Compound & Symmetry & Case & Method & Remark & Result & lab value \\
\hline
Ruddlesden–Popper Nb$_2$SrLi$_2$O$_7$ & I4/mmm, tetragonal & +1.5% uniaxial strain along [001], other dimensions held & LDA & - & electron effective mass 0.40 electron masses & - \\
Rh$_6$ScC$_2$S$_2$ & Pm, monoclinic & on the lattice of ScRh6C2Se2 & rSCAN & - & density of states within about 0.4 eV of the Fermi level 0.546 states/eV per atom & - \\
ZrWAlC (zirconium tungsten aluminum carbide) & P-6m2, hexagonal & at 8 GPa & PBE & - & density of states within about 0.2 eV of the Fermi level 0.557 states/eV per atom & - \\
CsCl-type LiAu & - & - & r2SCAN & doubtful & mean Fermi velocity 11.82 10⁵ m/s & - \\
wurtzite boron arsenide & - & - & revPBE+D3(BJ) & without LO-TO splitting & highest zone-center phonon 727 cm⁻¹ & BAs (zinc blende, F-43m): highest zone-centre phonon 698 cm⁻¹ (single crystal, 294 K, Raman spectroscopy) \\
Bi$_2$Sb$_2$S$_3$Se$_3$ & R3m, rhombohedral & at 3 GPa & HSE03 & - & calculated band gap 0.38 eV & - \\
fcc magnesium & - & - & r2SCAN & - & density of states within about 0.2 eV of the Fermi level 0.426 states/eV per atom; energy relative to the R-3m structure 16.55 meV/atom & - \\
MgZn$_5$O$_6$ (magnesium zinc oxide) & Cm, monoclinic & +1.6% biaxial strain in the (001) plane, other dimensions held & r2SCAN & - & calculated band gap 1.46 eV & - \\
C & Fd-3m & - & PBE+D4 & - & electron effective mass 0.40 electron masses & electron mass 0.386 m_e (diamond, single crystal, conductivity, time-resolved cyclotron resonance) \\
Sn$_2$GeSi$_3$N$_8$ & Pm, monoclinic & +2.25% biaxial strain in the (001) plane & r2SCAN & - & calculated smallest direct gap 2.409 eV & - \\
Ge$_2$SiN$_4$ & Imma, orthorhombic & +3.6% shear strain between [001] and [100] & PBEsol & doubtful & hole mass (harmonic mean over directions) 0.890 m_e & - \\
WMo & Cmmm & on the lattice of TaMo & LDA & - & calculated band gap 0.00 eV & - \\
CdInAlO$_4$ (cadmium indium aluminum oxide) & R3m, rhombohedral & +2% uniaxial strain along [11-20] & PBEsol & - & mean transverse strain -0.672 % & - \\
Au$_2$Ag$_2$SSe & Amm2, orthorhombic & - & r2SCAN & - & calculated smallest direct gap 0.240 eV & - \\
In$_2$NSb & Cm, monoclinic & -3.6% uniaxial strain along [100] & PBEsol & - & lattice constant a 12.72 Å; lattice constant b 3.945 Å; lattice constant c 7.380 Å; density 6.643 g/cm³; mean distance to the nearest neighbour 2.320 Å; shortest distance from N to its first shell of neighbours 2.150 Å & - \\
SnGeSi$_2$O$_8$ & P2/m, monoclinic & - & HSE06@PBE & - & calculated smallest direct gap 4.020 eV & - \\